{"formula": "SC16 GaAs", "sg": "Pa-3", "xc": "WC", "remark": "doubtful: it includes the strain energy of another functional's geometry", "ΔEf [eV per atom]": -0.21, "experiment": "GaAs (F-43m): formation enthalpy = -17 kcal/mol (298 K)"}
{"formula": "CaY2Se4", "sg": "Imma", "xc": "WC", "remark": "doubtful: it includes the strain energy of another functional's geometry", "ΔEf [eV per atom]": -1.94}
{"formula": "Ti3Cu2Ga", "sg": "P4/mmm", "xc": "mBEEF", "remark": "doubtful: it includes the strain energy of another functional's geometry", "ΔEf [eV per atom]": -0.25}
{"formula": "Na3Ba2SrAsSb2", "sg": "Amm2", "xc": "WC", "remark": "doubtful: it includes the strain energy of another functional's geometry", "ΔEf [eV per atom]": -0.94}
{"formula": "Ag2In5Sn", "sg": "Cm", "xc": "optB88-vdW", "remark": "doubtful: it includes the strain energy of another functional's geometry", "ΔEf [eV per atom]": 0.09}
{"formula": "BaO", "sg": "P63/mmc", "xc": "SevenNet-l3i5 (machine-learned potential)", "ΔEf [eV per atom]": -2.50, "experiment": "BaO (Fm-3m): formation enthalpy = -548 kJ/mol (quoted experimental value)"}
{"formula": "MnCo2Ni2Pt3", "sg": "Cm", "xc": "PBEsol", "ΔEf [eV per atom]": -0.10}
{"formula": "Sr8Ca", "sg": "I4/mmm", "xc": "r²SCAN+rVV10", "ΔEf [eV per atom]": 0.01}
{"formula": "Cu2CdSiS2Se2", "sg": "Fmm2", "xc": "MACE-MPA-0 (machine-learned potential)", "ΔEf [eV per atom]": -0.45}
{"formula": "YScGa6Al4N12", "sg": "C2", "xc": "PBEsol", "remark": "doubtful: it relaxed to a cell whose proportions differ from the given one's by over 8%", "ΔEf [eV per atom]": -1.01}
{"formula": "ordered AgTe0.5SSe0.5", "sg": "Cmc21", "xc": "optB88-vdW", "remark": "doubtful: it includes the strain energy of another functional's geometry", "ΔEf [eV per atom]": 0.01}
{"formula": "ordered MgPbTe0.25S0.75Se", "sg": "P1", "xc": "r²SCAN", "ΔEf [eV per atom]": -1.00}
{"formula": "CoPt", "sg": "P-3m1", "xc": "MACE-MPA-0 (machine-learned potential)", "ΔEf [eV per atom]": 0.00, "experiment": "CoPt (P4/mmm): formation enthalpy = -26.8 kJ/mol (ordered)"}
{"formula": "Sr3Pd2Sn3", "sg": "C2/m", "xc": "PET-MAD-S 1.6 (machine-learned potential)", "ΔEf [eV per atom]": -0.76}
{"formula": "Sb3Se4", "sg": "C2/m", "xc": "PET-MAD-S 1.6 (machine-learned potential)", "remark": "doubtful: it includes the strain energy of another functional's geometry", "ΔEf [eV per atom]": -0.14}
{"formula": "InGaNAs", "sg": "Cm", "xc": "r²SCAN", "ΔEf [eV per atom]": -0.06}
{"formula": "Ca2NiC2", "sg": "P-3m1", "xc": "HSE06", "remark": "doubtful: it includes the strain energy of another functional's geometry", "ΔEf [eV per atom]": -0.11}
{"formula": "Mn2Co3Ni3", "sg": "P4mm", "xc": "PBEsol", "remark": "doubtful", "ΔEf [eV per atom]": -0.01}
{"formula": "MgCu2GeSe4", "sg": "I-42m", "xc": "HSE06", "ΔEf [eV per atom]": -0.63}
{"formula": "ordered AgGaTe0.25S0.25Se1.5", "sg": "P1", "xc": "HSE06", "remark": "doubtful: it includes the strain energy of another functional's geometry", "ΔEf [eV per atom]": -0.43}
{"formula": "Zr3N", "sg": "P-31c", "xc": "MACE-MPA-0 (machine-learned potential)", "ΔEf [eV per atom]": -0.92}
{"formula": "CoPt3Ni2", "sg": "Cmmm", "xc": "r²SCAN", "remark": "doubtful: it includes the strain energy of another functional's geometry", "ΔEf [eV per atom]": -0.14}
{"formula": "ordered CuCNSe0.25S0.75", "sg": "R3m", "xc": "TPSS", "remark": "doubtful: it includes the strain energy of another functional's geometry", "ΔEf [eV per atom]": 0.20}
{"formula": "Ti2Nb2CN3", "sg": "P4/mmm", "xc": "r²SCAN", "ΔEf [eV per atom]": -1.37}
{"formula": "Sc7Hf2", "sg": "P-31m", "xc": "SCAN+rVV10", "remark": "doubtful: it includes the strain energy of another functional's geometry", "ΔEf [eV per atom]": 0.07}
{"formula": "HfVSe4", "sg": "P21/m", "case": "two-dimensional structure, 1 layer thick", "xc": "rVV10", "ΔEf [eV per atom]": -0.82}
{"formula": "TaPt5", "sg": "C2/m", "xc": "SevenNet-0 (machine-learned potential)", "ΔEf [eV per atom]": -0.52}
{"formula": "Ag5Al2", "sg": "I4/mmm", "xc": "SOGGA", "remark": "doubtful: it includes the strain energy of another functional's geometry", "ΔEf [eV per atom]": -0.07}
{"formula": "NbRu3Co2Al4", "sg": "P4mm", "xc": "r²SCAN", "ΔEf [eV per atom]": -0.56}
{"formula": "Y3AlSe2", "sg": "Immm", "xc": "r²SCAN", "ΔEf [eV per atom]": -1.51}
{"formula": "YbAu3", "sg": "Pmmn", "xc": "BEEF-vdW", "remark": "doubtful: it includes the strain energy of another functional's geometry", "ΔEf [eV per atom]": -0.69}
{"formula": "Hg6TeS5", "sg": "P1", "xc": "PET-OMAD-S+D3(BJ) (machine-learned potential)", "ΔEf [eV per atom]": -0.21}